Simulation summary

orthorhombic LiZnSnSbO$_{6}$(100) surface (No. 34)
functional: r²SCAN+rVV10
remark: a learned potential puts a cut that couldn't be used 0.35 J/m² lower
semilocal ionization energy: 8.09 eV
semilocal electron affinity χ = E$_{vac}$ − E$_{C}$: 5.36 eV

RhPbBi (Fmmm)
functional: DFT-r2SCAN
bulk modulus K: 93 GPa

cubic tin diselenide (No. 227)
functional: DFT-HSE06
computed minimum direct energy gap: 1.16 eV
computed band-gap energy (incl. SOC): 0.92 eV
lab value: SnSe2 (P-3m1): smallest direct gap = 1.62 eV (optical measurement), band gap = 1.02 eV

Hf2AlN MAX phase (P63/mmc)
functional: DFT-r2SCAN
volume: 15.6 Å³ per atom